HSE06@PBE run on Al₂GaIn₃N₆ (space group P3m1), -2.4% (112̄0) biaxial strain finished: computed energy band gap = 1.7 eV
PET-OMat-S (machine-learned potential) run on FeNO₂Sr (space group P4/mmm) finished: V/N = 12 Å³ per atom
PBE run on ordered Ge₀.₅Si₀.₅O₂ (space group F4̄3m) finished: V/N = 19 Å³ per atom
HSE06@PBE run on Al₃InO₈Zn₂ (space group R3̄m) finished: computed energy band gap = 4.5 eV
PBE run on cubic CV finished: V/N = 9 Å³ per atom [observed: volume = 9.14 Å³/atom (diffraction)]
PBEsol run on CrS₂, ultrathin sheet finished: CBM depth below vacuum = 5.0 eV
PBEsol run on O₂Sn (space group I4̄2d) finished: V/N = 22 Å³ per atom [observed: O2Sn (P42/mnm): volume = 11.92 Å³/atom (diffraction)]
rSCAN run on β-F₂Pb (remark: doubtful; without LO-TO splitting) finished: highest-frequency Γ mode without LO–TO splitting = 255 cm⁻¹ [observed: highest zone-centre phonon = 257 cm⁻¹ (300 K, Raman scattering)]
PBEsol run on NNbTa (space group P4/nmm), uniaxial strain ε = +0.8% along [110] finished: V/N = 13 Å³ per atom
PBEsol run on HfO₆Pb₂Ti (space group P4/mmm) finished: computed energy band gap = 1.6 eV
PBEsol run on B2PN, sheet, -3% biaxial strain in its plane finished: ionization potential (IP) = 4.4 eV
PBEsol run on AuNiSn₈ (space group C222), +2% (001) biaxial strain finished: distance from Au to its farthest first-shell neighbor = 2.917 angstrom, out-of-plane strain normal to (001) = -1.408 %
PBE+D3 run on BGaP₂ (space group P3m1) finished: E_form = -0.2 eV/atom
PBE run on TaSiCSn (space group Pmm2) (remark: doubtful) finished: average Fermi velocity = 3.165 10⁵ m/s
LDA run on Zn2SSe (space group P3m1), -1% uniaxial strain along [0001] finished: computed energy band gap = 1.3 eV
PBEsol run on CrCoCl4 (space group Cmmm), at 2 GPa finished: lattice constant a = 7.708 angstrom, b-axis length = 7.873 angstrom, unit-cell edge length c = 3.547 angstrom, density ρ = 3.899 g cm⁻³, average nearest-neighbor distance = 2.335 angstrom, average of the 3 shortest interatomic distances from the Cl site = 2.353 angstrom